First-principles data

r2SCAN gives RuNaO$_2$ (Pnnm, orthorhombic) a volume of 9.9 A^3/atom. Measurements on RuNaO2 (R-3m) find a volume of 10.84 Å³/atom (diffraction).
r²SCAN+D3(BJ) gives SnPdSe$_3$ (P2$_1$/m, monoclinic) a length of lattice vector a of 6.566 angstrom, a unit-cell edge length b of 3.823 angstrom, a length of lattice vector c of 9.142 angstrom, a mass per unit volume of 6.687 g/cm3, a mean nearest-neighbour distance of 2.579 angstrom and a β (conventional cell) of 90.03 degrees.
rVV10 gives a sheet of Hf4SSe6Te (Cm) (1 layer) a VBM depth below vacuum of 5.30 eV.
PBEsol predicts that a (101) film of W2Cr (about 12 Å thick ({310} on the underlying cubic axes), with Mn for the outermost W) (remark: doubtful) has a magnetization M of 0.37 Bohr magnetons per atom.
PBEsol predicts that In4BNP4 (Cm) has a mean nearest-neighbour (NN) separation for indium of 2.378 angstrom.
LDA gives a (10$\bar{1}$0)-oriented film of Ga$_3$Zn$_6$Sr$_2$ (with a thickness of about 13 Å, orientation given in the ordered crystal's own axes) a calculated band gap E$_g$ of 0.00 eV.
PBEsol gives the (101) surface of SrRuPF (P4/nmm) (14.5 Å film) an average DOS within approximately ±0.2 eV of the Fermi level of 0.283 states/eV per atom.
AM05 gives Bi$_2$SrBa$_3$S (Immm, orthorhombic) (remark: doubtful) a hole effective mass (harmonic mean over directions) of 0.451 m0.
PBEsol gives Ta substituting for Ge in Ge2N2O (Cm) (1 in 12) (remark: doubtful: it relaxed to a cell whose proportions differ from the given one's by over 8%) a substitution energy of -0.52 eV.
r²SCAN+SOC gives a neutral Se monovacancy (V$_{Se}$) (next to 2 Cu) in a sheet of Cu$_2$Sb$_2$Se$_5$ (36-site supercell) a WF of 5.53 eV.
r2SCAN predicts that the (1 0 0) facet of Ga$_2$Hf (Cmmm, orthorhombic) (7.9 Å thick layer) has a surface energy per unit area of 1.67 J/m².
SG4 gives a Li substitutional on Ge (Li$_{Ge}$) (3-fold site) in a sheet of ordered GeSe$_{0.5}$Te$_{0.5}$ (Li doping level: 12.5%) (remark: doubtful) a WF of 4.25 eV.